C1 Y3, (11-20) thin film, about 7 Å thick, with La for the outermost Y by HISS+SOC => calculated energy gap 0.0 eV
C1 Hf2 Zn1 (#194) by HISS => calculated energy gap 0.0 eV
In2 Pt1 Sc1(0 0 1) slab (#63), 3.8 Å film by hybrid DFT (HSE06) => calculated energy gap 0.0 eV
Th2NBiO (I-4m2), (100) surface, 8.1 Å film by hybrid DFT (HSE06) => calculated energy gap 0.0 eV
As2 In1 Sr2 (#36) by hybrid DFT (HSE06) => calculated energy gap 0.0 eV
ScZr2Zn6, (10-10) film, about 13 Å thick ({11-20} on the underlying hexagonal axes) by DFT (PBEsol) => calculated energy gap 0.0 eV
At1 I3 N4 Zr4 (#42) by HSE06+D3 => calculated energy gap 2.0 eV
Fe2 Ir1(1 0 0) slab (#12), 4.2 Å film by DFT (r2SCAN) => calculated energy gap 0.0 eV
Cd1 S5 Sn5 Te1 (#8) by hybrid DFT (HSE06) => calculated energy gap 1.1 eV
Na2 P1 S4 Tl1(1 0 0) slab (#121), 10.6 Å film by DFT (PBEsol) => calculated energy gap 2.4 eV
Co3 Cu1, (11-20) thin film, about 7 Å thick ({110} on the underlying cubic axes), with Ag for the outermost Cu by hybrid DFT (HSE06) => calculated energy gap 0.0 eV
Ac1 Br1 F1 I1 (#160), 2D sheet, 2 layers by HSEsol => calculated energy gap 4.4 eV
TiMo8 (C2/m), (010) surface, 6.6 Å film by hybrid DFT (HSE06) => calculated energy gap 0.0 eV
Mo1 V11(0 0 1) slab (#71), 19.0 Å film by DFT (PBEsol) => calculated energy gap 0.0 eV
Ca1 Li1 Sn1 (#187) by mBEEF => calculated energy gap 0.0 eV
Pt1 S3 Se7 Sn4 (#8), 2D sheet, 2 layers by SCAN+rVV10 => calculated energy gap 1.0 eV
Ru1 Ta2(0 0 1) slab (#139), 19.3 Å film by hybrid DFT (HSE06) => calculated energy gap 0.0 eV
Ag4Al3GaTe8 (P1) by hybrid DFT (HSE06) => calculated energy gap 1.7 eV
MgCuP (P4/nmm) by sX-LDA (remark: doubtful: the gap is so narrow that the bands may be crossed or inverted) => calculated energy gap 0.1 eV
Hf2Te3 (R-3), (10-10) surface, 7.9 Å film by DFT (PBEsol) => calculated energy gap 0.0 eV
Br1 Cr1 Se1 (#156), 2D sheet, 3 layers by rVV10 => calculated energy gap 0.7 eV
post-perovskite CaSnO3 by B3LYP => calculated energy gap 4.4 eV; vs experiment: CaSnO3 (Pnma): optical gap 4.44 eV (at an unstated temperature)
Pd1 Pt5 (#10) by hybrid DFT (HSE06) => calculated energy gap 0.0 eV
Ba1 O6 Sr1 Ta1 Zr1 (#216) by AM05 => calculated energy gap 0.0 eV
TlIn2WO3F3 (R3) by DFT (PBEsol) => calculated energy gap 1.9 eV
C1 Nb2 Ti1(10-10) slab (#194), 8.0 Å film by r2SCAN+SOC => calculated energy gap 0.0 eV
Se5 Si1 Y5(1 0 0) slab (#12), 12.1 Å film by hybrid DFT (HSE06) => calculated energy gap 0.0 eV
Al1 Ga3 Ru2 (#5) by hybrid DFT (HSE06) => calculated energy gap 0.6 eV
F6 Pd1 Zn1(11-20) slab (#148), 12.5 Å film by hybrid DFT (HSE06) => calculated energy gap 2.8 eV
LaYSc2O6 (Pmn21), (110) surface, 9.3 Å film by r2SCAN+D3(BJ)-ATM => calculated energy gap 3.7 eV
Li1 O2 Rb1 Zn1(1 0 0) slab (#12), 14.3 Å film by HSE03 => calculated energy gap 2.6 eV
Ga1 Ru2 Sc3(1 0 1) slab (#123), 12.2 Å film by DFT (PBEsol) => calculated energy gap 0.0 eV